Calculated properties

Task: estimate the DFT (PBE) result for chalcopyrite copper aluminium diselenide.
Answer: cell volume per atom 22.2 Å³/atom
In experiments on it, the volume is 21.54 Å³/atom (diffraction).

Q: What does DFT (PBE) give for Cd5Hg3S7Se (R3m)?
A: The formation energy from the elements is -0.44 eV per atom.

Q: What does DFT (PBE) give for ordered VW0.5Mo0.5 (Fm-3m)?
A: The DOS near E_F (about ±0.2 eV) is 0.754 states/eV per atom and the mean carrier speed at the Fermi energy is 5.871 10⁵ m/s.

Task: estimate the DFT (PBE) result for CsKH6SnO6 (R3).
Answer: computed smallest valence-to-conduction band gap at the same k-point 3.496 eV